PBE gives ordered Sr2Hg0.5Cd0.5Ge (R-3m, rhombohedral) (-3% biaxial strain in the (11-20) plane) an energy relative to the unstrained cell of 13.09 meV/atom and a mean in-plane stress, positive in tension of -2.402 GPa.
PBE+D3(BJ) gives W2S3Se (Pmc21) a volume of 18.0 Å³ per atom.
vdW-DF-cx gives ordered Sr0.5Ba0.5ZrO3 (Amm2, orthorhombic) (remark: doubtful) a volume of 14.5 Å³ per atom.
GW (G0W0@PBE) predicts that Sn2PtS4Se2 (P-3m1) has a calculated band gap of 0.77 eV.
r2SCAN gives K4HgP2 (R-3m, rhombohedral) (remark: doubtful: it includes the strain energy of another functional's geometry) a formation energy of -0.50 eV per atom.
r2SCAN predicts that Mg3Cd2Zn3Te8 (Cmm2) has a volume of 32.1 Å³ per atom.
SevenNet-l3i5 (machine-learned potential) predicts that Ga6AlP3As4 (R3m, rhombohedral) has a volume of 22.4 Å³ per atom.
PET-OMat-S (machine-learned potential) gives CaHfNi4Si4 (C2/m) a lowest optical phonon at the zone centre (negative if imaginary) of 100.5 cm⁻¹.
r2SCAN gives Ni5CdO8 (P1, triclinic) a largest spin moment on one atom of 1.670 μB.
When unstrained SrF2 (Fm-3m) is measured, the volume is 16.26 Å³/atom (diffraction). PBEsol gives cubic SrF2 (+1% biaxial strain in the (110) plane) a volume of 16.2 Å³ per atom.
r2SCAN+rVV10 predicts that ordered Sn0.5Ge0.5 (F-43m, cubic) (at 4 GPa) has a calculated smallest direct gap of 0.180 eV.
PBE+D3(BJ) predicts that WMo2TaTe8 (Pm, monoclinic) has a mean distance from the Ta site to its 8 nearest neighbours of 2.821 Å.